Compound  Space group  System  Method  Remark  Total magnetic moment per atom [Bohr magnetons per atom]  experimental value
rhombohedral ScSbFe2O6  R3, No. 146  -  HSE06  not the ground state  0.80  -
trigonal NaFeO6Br  P312, No. 149  on the lattice of NaFeO6I  r2SCAN  -  0.22  -
hexagonal VSTe  P-6m2, No. 187  -  r2SCAN+D3(BJ)  -  0.38  -
cubic ErMnIr4 intermetallic  F-43m, No. 216  -  BLYP+U  not the ground state  1.26  -
Heusler Co2MnGa  Fm-3m  -  LDA  -  1.02  saturation moment per atom = 1.02 μB
orthorhombic iron distannide  Fmmm, No. 69  -  vdW-DF-cx  -  0.00  -
HfFeIrZn  F-43m  -  PBEsol  -  0.19  -
monoclinic copper chloride CuCl3  C2/m, No. 12  -  PBEsol+SOC  not the ground state  0.49  -
tetragonal vanadium hafnium tantalum oxide VHfTaO6  P4_2nm, No. 102  -  PBEsol  -  0.22  -
defect chalcopyrite manganese selenogallate  -  -  HSE06  -  0.71  -
Sc2TiInO  P4/mmm  on the lattice of Sc2TiAlO  PBEsol  -  0.03  -
FeCo3Ga4  P4/mmm  -  PBEsol+SOC  doubtful  0.23  -
cubic NiGaAl intermetallic  F-43m, No. 216  on the lattice of CuGaAl  PBEsol  -  0.00  -
Rh2Cu3  I4/mmm  at 16 GPa  optB88-vdW  doubtful  0.01  -
rhombohedral lead manganese fluoride PbMnF6  R-3m, No. 166  -  PBEsol+SOC  -  0.37  -
FeCo2Ga  Fm-3m  +1.5% uniaxial strain along [111], other dimensions held  LDA  -  1.24  unstrained FeCo2Ga (Fm-3m): saturation moment per atom = 1.292 μB
monoclinic VSeBr  P2_1/m, No. 11  at 6 GPa  HISS  -  0.67  -
rhombohedral nickel tin fluoride NiSnF6  R-3, No. 148  at 2.5 GPa  r2SCAN+rVV10  -  0.25  -
orthorhombic Mn2Co3Al intermetallic  Cmmm, No. 65  +2.25% biaxial strain in the (100) plane, other dimensions held  r2SCAN  -  1.36  -
orthorhombic VCrPt4 intermetallic  Pmmm, No. 47  +3% uniaxial strain along [010], other dimensions held  r2SCAN  doubtful  0.26  -
Na2MoOBr5  I4mm  -  mBEEF  not the ground state; doubtful: it relaxed to a cell whose proportions differ from the given one's by over 8%  0.11  -
triclinic manganese thiochromite  P-1, No. 2  on the lattice of MnCr2Se4  PBEsol  -  0.00  unstrained MnCr2S4 (spinel, Fd-3m): saturation moment per atom = 0.171 μB (1.5 K, extrapolated to zero field, magnetization)
tetragonal manganese iron nitride Mn2Fe2N  P4/mmm, No. 123  -  rev-vdW-DF2  -  1.99  -
trigonal magnesium nickel oxide Mg2NiO3  P-3m1, No. 164  -  r2SCAN+rVV10  -  0.33  -